Computed values

Calculations on MoSSe (Pm) with DFT (LDA) (remark: doubtful: it includes the strain energy of another functional's geometry) yield an E_f of -0.76 eV per atom. Calculations on Al2 Ir2 Mn1 Ni1 Zr2 (P-4m2, tetragonal) with PET-OMat-S (machine-learned potential) yield a mean atomic volume of 15.2 A^3/atom. With DFT (r2SCAN), we obtain for In3 S6 Sc1 (R-3, rhombohedral) a mean atomic volume of 22.0 A^3/atom. With HSE12, we obtain for Pb5 Se4 Te4 Zn3 (Cm, monoclinic) an absorption edge at α = 10 μm⁻¹ of 2.365 eV, a spectral reflectance at 589 nm of 31.56 %, a real part of the complex refractive index at 589 nm of 3.559, an extinction coefficient k at 589 nm of 0.117, a real part of the complex refractive index at 193 nm of 1.391 and an extinction coefficient k at 193 nm of 1.917. With MACE-MPA-0 (machine-learned potential), we obtain for Hg2 Se1 Te3 Zn2 (P-4m2, tetragonal) a c44 of 23.34 GPa, a VRH Poisson's ratio of 0.324, a longitudinal wave velocity of the polycrystalline aggregate of 3.118 km/s, an isotropic aggregate VS of 1.591 km/s and an elastic Debye temperature θD of 167.9 K. Calculations on Ba1 Sb2 Zn1 (P4/nmm, tetragonal) (biaxially strained by +1.6% in the (001) plane) with DFT (PBEsol) (remark: doubtful) yield a near-Fermi-level density of states (DOS, window half-width ≈ 0.2 eV) of 0.171 states/eV per atom. Calculations on Na2 Sn1 Te4 Zn1 (I-4, tetragonal) with hybrid DFT (HSE06) yield a mean atomic volume of 36.3 A^3/atom. With PET-OMat-S (machine-learned potential), we obtain for Cu1 Hf1 Sc2 (P4/mmm, tetragonal) (remark: without LO-TO splitting) a highest Γ-point phonon frequency of 197 cm⁻¹. Calculations on Mg4 S3 Te3 Zn2 (P3m1, trigonal) with hybrid DFT (HSE06) yield a calculated VBM–CBM gap of 2.26 eV. Calculations on Rb2 Sb2 Si1 (Ibam, orthorhombic) with DFT (PBEsol) yield a CBM effective mass of 0.78 m_e. Calculations on Y4SnPTe2 (P2/m) (P2/m order with 46% unlike pairs) with DFT (PBEsol) yield a near-Fermi-level density of states (DOS, window half-width ≈ 0.4 eV) of 0.324 states/eV per atom. With TM, we obtain for Cl2 Ga1 I2 Y1 (P-1, triclinic) (biaxially strained by -2% in the (001) plane) a calculated VBM–CBM gap of 1.67 eV. Calculations on Ba2 Cu1 Pt1 (R3m, rhombohedral) (biaxially strained by -2.25% in the (0001) plane) with optB88-vdW yield a calculated VBM–CBM gap of 0.00 eV. Calculations on Al7 As1 Sb6 (I-4m2, tetragonal) with DFT (PBEsol) yield a mean atomic volume of 28.2 A^3/atom. Calculations on Ag2 Au3 Cu1 In4 Sn2 (Pmm2, orthorhombic) with PET-MAD-S 1.6 (machine-learned potential) yield a shear modulus (VRH average) of 15.95 GPa, a polycrystalline Young's modulus (Hill) of 44.56 GPa, a maximum zone-centre vibrational frequency of the computational cell of 184.4 cm⁻¹, a ΔE vs. Fmm2 order of 0.434 meV atom⁻¹, a VRH Poisson's ratio of 0.397 and a longitudinal wave velocity of the polycrystalline aggregate of 3.099 km/s. With DFT (PBEsol), we obtain for Fe7 Re4 Rh1 Si4 (P-43m, cubic) a near-Fermi-level density of states (DOS, window half-width ≈ 0.4 eV) of 0.817 states/eV per atom, a spin polarisation near the Fermi level of 44.23 % and a max. atomic spin moment ms of 1.439 μ_B. Calculations on Cu5 Pt4 Rh1 (C2/m, monoclinic) with DFT (LDA) yield a near-Fermi-level density of states (DOS, window half-width ≈ 0.2 eV) of 0.876 states/eV per atom. With DFT (r2SCAN), we obtain for F8 In1 Li2 Ni1 (Cmmm, orthorhombic) (pressurized to 6 GPa) a magnetic moment per atom of 0.08 μB/atom. With rev-vdW-DF2, we obtain for Mo3 Se3 Te5 V1 (P3m1, trigonal) (pressurized to 6 GPa) a mean atomic volume of 21.1 A^3/atom. Calculations on Au1 V1 Zr2 (P4/mmm, tetragonal) with DFT (PBEsol) yield a c13 of 124.4 GPa, a c33 of 155.8 GPa, a c44 of 54.87 GPa, a VRH Poisson's ratio of 0.390, a longitudinal wave velocity of the polycrystalline aggregate of 4.348 km/s and an isotropic aggregate VS of 1.850 km/s. Calculations on Co3 Mn1 Sc2 (P-3m1, trigonal) (using the Sc2MnRh3 cell parameters) with DFT (r2SCAN) yield a near-Fermi-level density of states (DOS, window half-width ≈ 0.2 eV) of 0.992 states/eV per atom, a spin polarisation near the Fermi level of -54.85 % and a max. atomic spin moment ms of 3.582 μ_B. With DFT (PBEsol), we obtain for Al2 Cu1 Ir2 Mn1 Zr2 (P-4m2, tetragonal) an E_f of -0.64 eV per atom. Calculations on Y3Ni2AuAl3 (P-62m) with SevenNet-0 (machine-learned potential) yield a shear modulus (VRH average) of 20.62 GPa, a polycrystalline Young's modulus (Hill) of 57.35 GPa, a c11 of 112.2 GPa, a c12 of 69.23 GPa, a c13 of 80.53 GPa and a c33 of 100.9 GPa. With DFT (r2SCAN), we obtain for Ge2 S2 Sn1 Te1 (P3m1, trigonal) a direction-averaged hole mass mh (harmonic mean) of 0.364 m_e. In the lab, C20H24N4O10 (P-1) shows a = 7.981, b = 12.549, c = 12.711 Å (single crystal, 90 K, single-crystal X-ray diffraction, on the paper's own axes). With HSE06+D3, we obtain for C20H24N4O10 (P-1, triclinic) (pressurized to 1.5 GPa) a unit-cell parameter a of 7.763 Å, a lattice parameter b of 12.15 Å, a c of 12.37 Å, a crystallographic density Dx of 1.613 g/cc, a mean NN distance of 1.143 Å and a shortest H–X distance (X in the first shell) of 0.982 Å. With DFT (r2SCAN), we obtain for Cd1 Sn1 Te4 Zn2 (Ama2, orthorhombic) (remark: doubtful: it includes the strain energy of another functional's geometry) an E_f of -0.36 eV per atom. With DFT (PBEsol), we obtain for As1 Pd5 Pt1 (P4/mmm, tetragonal) (biaxially strained by +1.5% in the (001) plane) a mean atomic volume of 15.5 A^3/atom. Experiment gives Ca3GeO (Pm-3m) a volume of 21.14 Å³/atom (diffraction). Calculations on cubic inverse perovskite Ca3GeO with DFT (PBEsol) yield a mean atomic volume of 20.5 A^3/atom. Measurements on CaO (phase not stated) at ambient pressure find a smallest direct gap of 6.93 eV (85 K, from exciton states). With SCAN+rVV10, we obtain for CsCl-type calcium oxide (pressurized to 4 GPa) a calculated smallest valence-to-conduction band gap at the same k-point of 3.537 eV. With DFT (PBEsol), we obtain for TiMnPtZn (I-4m2) a crystallographic density Dx of 10.91 g/cc, a mean NN distance of 2.621 Å, a unit-cell parameter a of 4.376 Å, a c of 5.774 Å and a mean distance between the manganese site and the 8 closest atoms of 2.621 Å. Calculations on Cd2 Hg1 Mg1 S4 (P3m1, trigonal) with hybrid DFT (HSE06) yield a mean atomic volume of 24.9 A^3/atom. With hybrid DFT (HSE06), we obtain for Bi1 I6 In1 Na2 (R3, rhombohedral) (biaxially strained by -1% in the (0001) plane) a calculated VBM–CBM gap of 2.21 eV.